Crystal & Symmetry & Case & Functional & Remark & Result & measured \\
\hline
Mg$_{7}$Pt & Fm-3m & - & optB88-vdW & doubtful: it includes the strain energy of another functional's geometry & ΔH$_{f}$ -0.19 eV/atom & - \\
Al$_{5}$RhNb & P4/mmm & - & PET-OMAD-S (machine-learned potential) & - & elastic stiffness coefficient c$_{44}$ 72.27 GPa; ν (Hill average) 0.279; longitudinal sound velocity v$_{l}$ (polycrystalline) 6.527 km/s; polycrystalline shear wave velocity 3.615 km/s; θ$_{D}$ from elastic constants 476.5 K & - \\
TaNaO$_{3}$ & Cmmm & - & DFT (PBEsol) & - & orientationally averaged effective hole mass (harmonic average) 2.087 m_0 & - \\
Zn3HgSSe3 & Pm & - & DFT (LDA) & - & V/N 22.9 Å³/atom & - \\
C$_{28}$H$_{22}$O$_{2}$S$_{4}$ & P2$_{1}$/c & under 1.5 GPa & RS-DDH & - & calculated smallest valence-to-conduction band gap at the same k-point 2.081 eV & - \\
CuLiSO$_{4}$ & I-4 & - & DFT (PBEsol) & - & static relative permittivity 6.2 & - \\
TiPbBa$_{2}$O$_{6}$ & Fm-3m & - & DFT (PBEsol) & - & calculated smallest valence-to-conduction band gap at the same k-point 1.641 eV & - \\
In$_{2}$Zr$_{6}$N & P4/mmm & with the lattice vectors of Ti$_{6}$In$_{2}$N & hybrid DFT (HSE06) & - & calculated band-gap energy 0.00 eV & - \\
CoCeSi & P4/nmm & - & LDA (VWN) & - & magnetization M 0.00 Bohr magnetons per atom & - \\
Li$_{4}$HfSc$_{5}$ & P4/mmm & with the lattice vectors of Sc$_{5}$HfCu$_{4}$ & r²SCAN+rVV10 & - & near-Fermi-level density of states (DOS, window half-width ≈ 0.2 eV) 1.171 states/eV per atom & - \\
W$_{3}$Si$_{5}$C$_{8}$ & P3m1 & - & PET-OMat-S (machine-learned potential) & - & ΔH$_{f}$ 0.16 eV/atom & - \\
In$_{4}$Te$_{2}$SeS & R3m & under biaxial strain of +1.5% in the (0001) plane & rVV10 & - & energy difference ΔE with respect to the unstrained lattice 2.531 meV/atom; ⟨σ$_{∥}$⟩ (tension positive) 0.802 GPa & - \\
Mo$_{2}$PbSrO$_{8}$ & I-4 & - & DFT (r2SCAN) & - & V/N 14.8 Å³/atom & - \\
Si$_{5}$Ge$_{6}$C & Pm & - & DFT (r2SCAN) & - & a-axis length 6.603 Å; b lattice parameter 3.822 Å; cell length c 9.339 Å; calculated density 4.144 g/cc; nearest-neighbor distance averaged over all atoms 2.242 Å; angle between the a and c axes of the conventional cell 90.15 degrees & - \\
COS & R3m & at 6 GPa & r²SCAN+D3(BJ) & - & V/N 15.2 Å³/atom & - \\
FeAlO$_{3}$ & R3c & - & GAM & not the ground state & maximum atom-resolved spin moment 4.024 μB & - \\
orthorhombic GeSe & - & under biaxial strain of -3% in the (001) plane & r²SCAN+rVV10 & - & V/N 23.2 Å³/atom & unstrained GeSe (Pnma): volume 22.57 Å³/atom (diffraction) \\
Cr$_{6}$N & P-31m & - & SevenNet-l3i5 (machine-learned potential) & without LO-TO splitting & maximum zone-center phonon frequency (no LO-TO splitting) 482 1/cm & - \\
C$_{20}$H$_{17}$ClN$_{2}$O$_{4}$ & P1 & under 4.5 GPa & HSE06+D3(BJ) & doubtful & m$_{e}$* 3.36 m_0 & - \\
In9GaPb2 & P4/mmm & +1.5% biaxial strain in the (010) plane & DFT (r2SCAN) & - & near-Fermi-level density of states (DOS, window half-width ≈ 0.4 eV) 0.469 states/eV per atom & - \\
Al$_{3}$GaP$_{3}$As & R3m & - & hybrid DFT (HSE06) & - & calculated smallest valence-to-conduction band gap at the same k-point 1.979 eV; orientationally averaged effective hole mass (harmonic average) 0.294 m_0; isotropic shear modulus μ (Hill approximation) 50.41 GPa; Young's modulus E in the Hill approximation 126.5 GPa; elastic stiffness coefficient c$_{11}$ 162.1 GPa; elastic stiffness coefficient c$_{12}$ 52.75 GPa & - \\
In$_{2}$Sc$_{6}$ON & P4/mmm & - & SevenNet-0 (machine-learned potential) & - & V/N 17.7 Å³/atom & - \\
MnS$_{6}$F$_{2}$ & C2/m & under biaxial strain of -3.6% in the (010) plane & rev-vdW-DF2 & - & V/N 17.8 Å³/atom & - \\
Mg$_{6}$HgTe$_{7}$ & I-4m2 & - & MACE-MPA-0 (machine-learned potential) & - & isotropic shear modulus μ (Hill approximation) 12.26 GPa; Young's modulus E in the Hill approximation 32.85 GPa; elastic stiffness coefficient c$_{11}$ 54.12 GPa; elastic stiffness coefficient c$_{12}$ 19.42 GPa; elastic stiffness coefficient c$_{13}$ 29.08 GPa; elastic stiffness coefficient c$_{33}$ 43.76 GPa & - \\